| Formula | Symmetry | System | Theory | Remark | Result | measured |
|---|---|---|---|---|---|---|
| Mg-Zr-Zn compound MgZrZn₂ | No. 225 | (110) surface, 6.9 Å film | r2SCAN meta-GGA | - | E_vac − EF 4.5 eV | - |
| MnAl3 | P42/mnm | - | DFT (PBEsol) | - | atomic volume 16 Å^3/atom | - |
| Y₂CS | No. 166 | neutral S vacancy, 28-atom cell, from the pure elements | r2SCAN meta-GGA | - | E_f 5.0 eV | - |
| barium copper oxide Ba₂Cu₃O₅ | No. 12 | - | r2SCAN meta-GGA | - | average DOS within approximately ±0.4 eV of the Fermi level 0.304 states/eV per atom | - |
| manganese cobalt germanide Mn₂CoGe | No. 216 | Bi atom occupying a Co lattice site, 1 in 8 | DFT-LDA | doubtful | average DOS within approximately ±0.4 eV of the Fermi level 1.253 states/eV per atom; spin polarization around the Fermi energy -8.16 %; net spin magnetisation per cell 41.52 μ_B; maximum site-projected spin moment 2.808 μ_B | - |
| BaAuCu | P-6m2 | Zn substituting for Au, 1 in 8 | SG4 | doubtful | average DOS within approximately ±0.4 eV of the Fermi level 0.431 states/eV per atom | - |
| α-Al₂O₃ | - | Cu atom occupying an Al lattice site, 1 in 16 | HSE06 hybrid DFT | - | calculated max. energy gap near EF 4.863 eV; calculated HOMO-LUMO gap 3.082 eV; net spin magnetisation per cell 2 μ_B; maximum site-projected spin moment 1.033 μ_B | undoped Al2O3 (R-3c): band gap 8.8 eV |
| GaBPSb | No. 8 | Ge atom occupying a P lattice site (next to 1 B), 1 in 6 | HSE06 hybrid DFT | doubtful: it includes the strain energy of another functional's geometry | substitution energy E_sub 1.3 eV | - |
| Ta-Nb compound Ta₂Nb₅ | No. 12 | Mo atom occupying a Nb lattice site (next to 9 Nb and 5 Ta), 1 in 20 | r2SCAN meta-GGA | - | substitution energy E_sub -0.2 eV | - |
| wolframite InTaO4 | P2/c | H substituting for O (next to 1 In and 2 Ta), 3.12% H | DFT (PBEsol) | - | net spin magnetisation per cell 1 μ_B; maximum site-projected spin moment 0.123 μ_B | - |
| MnRh6Ga | Pmmm | In substituting for Ga, 1 in 4 | DFT-LDA | doubtful: it includes the strain energy of another functional's geometry | substitution energy E_sub 0.8 eV | - |
| 2H-MoSe₂ | No. 194 | Sn atom occupying a Mo lattice site, 1 in 8 | r2SCAN meta-GGA | doubtful: it includes the strain energy of another functional's geometry | substitution energy E_sub 4.5 eV | - |